First-principles data

DD-PBE0 run on chalcopyrite CdSiP2, +1.5% uniaxial strain along [100] finished: theoretical band gap = 1.85 eV; vs experiment: unstrained CdSiP2 (chalcopyrite, I-42d): band gap = 2.2 eV (298 K)
PBEsol+D3(BJ) run on Zn2SiO4-II, at 9 GPa finished: theoretical band gap = 3.03 eV; vs experiment: Zn2SiO4 (willemite, R-3) at ambient pressure: band gap = 5.4 eV
r2SCAN+D3(BJ)-ATM run on scheelite LuVO4, -1% biaxial strain in the (110) plane finished: theoretical band gap = 2.89 eV; vs experiment: unstrained LuVO4 (I41/amd): band gap = 3.76 eV (optical absorption)
r2SCAN+SOC run on orthorhombic LaTaO4, -1.5% biaxial strain in the (100) plane finished: theoretical band gap = 3.67 eV
sX-LDA run on PbP2Te4 (space group R-3m), on the lattice of PbAs2Te4 finished: theoretical band gap = 0.40 eV
MS-B86bl run on AgAl5 (space group Pmmm) finished: theoretical band gap = 0.00 eV
hybrid DFT (HSE06) run on AlSb3Nb4O16 (space group P1) (remark: doubtful: the cell isn't fully relaxed) finished: theoretical band gap = 3.28 eV
hybrid DFT (HSE06) run on InAsO4 (space group Cmcm) finished: theoretical band gap = 3.42 eV
HSE06+D3 run on MgMn2O8 (space group P-3m1) (remark: doubtful: it relaxed to a cell whose proportions differ from the given one's by over 8%) finished: theoretical band gap = 3.04 eV
hybrid DFT (HSE06) run on ZrTaB4 (space group P6/mmm), 2 + 2 superlattice finished: theoretical band gap = 0.00 eV
MS-PBEl run on Sr2RuGa (space group R3m), -1.5% biaxial strain in the (0001) plane finished: theoretical band gap = 0.00 eV
hybrid DFT (HSE06) run on Hf2Ru6C (space group Fm-3m) finished: theoretical band gap = 0.00 eV
DD-RSH-CAM run on MgSnO3 (space group P21/m) finished: theoretical band gap = 5.13 eV; vs experiment: MgSnO3 (phase not stated): optical gap = 3.38 eV (film, direct allowed, spray-deposited from 1:1 Mg:Sn solution, annealed at 500 C, Tauc plot)
DFT (r2SCAN) run on ZrTi2Cu (space group P4/mmm) finished: theoretical band gap = 0.00 eV
hybrid DFT (HSE06) run on ordered LiIn0.5Al0.5Se0.5S1.5 (space group P1), +0.8% biaxial strain in the (001) plane finished: theoretical band gap = 3.76 eV
SCAN+rVV10 run on YPdCu2 (space group Fm-3m) finished: theoretical band gap = 0.00 eV